Simulation summary

Mg2La (Fd-3m) by PBEsol (remark: without LO-TO splitting) => highest-frequency Γ mode without LO–TO splitting 304 cm^-1
hexagonal CuSn (No. 191) by r2SCAN+D3(BJ)-ATM => cell volume per atom 19 Å^3/atom [measured: CuSn (P63/mmc): volume 19.33 Å³/atom (diffraction)]
rhombohedral In₂PbCl₆ (No. 146) by HSE06 => calculated energy band gap 3.6 eV
orthorhombic Cs₂CuAuO₄ (No. 38) by HSE06 => mass density 5.176 g/cm3, mean nearest-neighbor separation 2.129 Å, unit-cell edge length c 12.38 Å, d_avg (Cs site to first-shell neighbours) 3.237 Å
monoclinic GaAl₃N₂P₂ (No. 6) by PBEsol => calculated energy band gap 0.6 eV
tetragonal LaRu₂SiAs (No. 107), under 2 GPa by PET-MAD-S 1.6 (machine-learned potential) => cell volume per atom 18 Å^3/atom
trigonal Cu₄SSeTe₂ (No. 156), (101̄0) in-plane biaxial strain of +2% by PBEsol => softest optical mode frequency at q = 0 (negative if unstable) 34.99 cm^-1
NiPt (R-3m), +2.25% biaxial strain in the (10-10) plane by HSE06 => density of states within about 0.2 eV of the Fermi energy 0.294 states/eV per atom, spin polarization near E_F 2.85 %, highest spin magnetic moment among all atomic sites 1.197 Bohr magnetons, E(ε) − E(0) 16.46 meV/atom, mean in-plane stress σ_∥ (positive = tensile) 8.417 GPa [measured: unstrained Ni0.5Pt0.5 (alloy, Fm-3m): ordered moment 0.28 μB (for Ni, magnetic diffuse neutron scattering)]
trigonal CsInBiH (No. 156) by r2SCAN+D3(BJ)-ATM => formation energy per atom -0.4 eV/atom
monoclinic Mg₃BiI₃ (No. 6) by HSE06 => calculated energy band gap 1.6 eV
BAlAs2 (Pmm2), +1.5% biaxial strain in the (001) plane by PET-OMat-S+D3(BJ) (machine-learned potential) => E(ε) − E(0) 4.264 meV/atom, mean in-plane stress σ_∥ (positive = tensile) 2.428 GPa
tetragonal Co₄Al₃Si (No. 123) by MACE-MPA-0 (machine-learned potential) => C44 138.6 GPa, Poisson's ratio (Voigt–Reuss–Hill average) 0.273, longitudinal sound velocity v_l (polycrystalline) 7.381 km/s, transverse acoustic velocity v_T in polycrystalline form 4.125 km/s, elastic Debye temperature θ_D 609.8 K